First-principles data

Formula & Symmetry & System & Method & Remark & Result & experiment \\
\hline
Sr2RuSnO6 & Fm-3m & - & DFT (r2SCAN) & - & volume 12.9 Å³/atom & - \\
ordered SnGe0.5Si1.5N4 & Pm & - & DFT (PBE) & - & theoretical band gap 1.99 eV & - \\
MnIr3 & Cmcm & - & SCAN & - & density of states within about 0.4 eV of the Fermi level 0.877 states/eV per atom; largest spin moment on one atom 3.024 μB & - \\
MnCoPt3Pd3 & P-4m2 & -3.6% uniaxial strain along [001] & RPBE & - & density of states within about 0.2 eV of the Fermi level 1.123 states/eV per atom; spin polarisation near the Fermi level -27.40 %; largest spin moment on one atom 3.772 μB & - \\
YHF & F-43m & - & DFT (PBE) & - & bulk modulus 89 GPa & - \\
Sr2ZnN2 & I4/mmm & +2% biaxial strain in the (001) plane & GW (G₀W₀@PBE) & - & theoretical smallest direct gap 1.750 eV & - \\
dirhodium phosphide (Rh2P) & Pnma & - & PET-OMat-S (machine-learned potential) & - & volume 13.5 Å³/atom & Rh2P (Fm-3m): volume 13.90 Å³/atom (diffraction) \\
AgCrSiO4 & Pnma & - & DFT (r2SCAN) & - & net moment 0.43 μB/atom & - \\
NbTi3C4 & R-3m & - & MACE-MPA-0 (machine-learned potential) & without LO-TO splitting & top optical phonon 708 cm-1 & - \\
Pt3Fe & P4/mmm & - & DFT (r2SCAN) & - & density of states within about 0.4 eV of the Fermi level 0.718 states/eV per atom; largest spin moment on one atom 3.632 μB & Pt3Fe (Pm-3m): ordered moment 3.3 μB (for Fe, in the phase with alternating ferromagnetic (110) sheets, on a bulk sample) \\
ZrTiWSi6 & P2 & - & PET-OMAD-S (machine-learned potential) & - & volume 14.4 Å³/atom & - \\
Mn3FeNi12 & P4/mmm & - & DFT (LDA) & - & energy of formation -0.03 eV/atom & - \\
Ga7As6Sb & I-4m2 & +1.6% biaxial strain in the (001) plane & DFT (PBEsol) & - & volume 23.9 Å³/atom & - \\
NaSrIn3P4 & P-43m & +1% biaxial strain in the (001) plane & hybrid DFT (HSE06) & - & theoretical smallest direct gap 0.887 eV & - \\
NbSSe & P-6m2 & P-6m2 order with 30% unlike pairs & DFT (LDA) & doubtful & density of states within about 0.4 eV of the Fermi level 0.710 states/eV per atom & - \\
ordered Sn0.25Ge0.25Si0.5O2 & P1 & +1% biaxial strain in the (001) plane, other dimensions held & DFT (PBE) & - & mean distance to the nearest neighbour 1.691 Å; shortest distance from Sn to its first shell of neighbours 1.954 Å; longest distance from Sn to its first shell of neighbours 1.975 Å & - \\
ordered Sc0.5Al0.5N & P3m1 & - & DFT (PBE) & - & energy of formation -1.45 eV/atom & - \\
NiCu & Pmma & - & MACE-MPA-0 (machine-learned potential) & - & energy relative to the P-6m2 order 22.59 meV/atom & - \\
Fe3PtNi8 & Pmmm & - & MACE-MPA-0 (machine-learned potential) & - & lowest optical phonon at the zone centre (negative if imaginary) 92.16 cm⁻¹ & - \\
LuIn2Ga & P4/mmm & +0.8% uniaxial strain along [100] & RPBE & doubtful & energy relative to the unstrained cell 0.322 meV/atom & - \\
KScHf2O6 & Amm2 & - & DFT (PBE) & doubtful & mean electron mass 2.12 m_e & - \\
Pb2YInSe5 & Cmc2_1 & - & DFT (PBEsol) & - & theoretical smallest direct gap 1.287 eV & - \\
Al2Se3 & P-3m1 & - & PBE+D3(BJ) & - & lattice constant a 3.652 Å; lattice constant c 9.241 Å; density 4.524 g/cm³; mean distance to the nearest neighbour 2.505 Å & Al2Se3 (defect wurtzite, P63mc): density 3.91 g/cm³ \\
GeCO4 & C2 & on the lattice of SiCO4 & HSE06@PBE & - & theoretical smallest direct gap 4.560 eV & - \\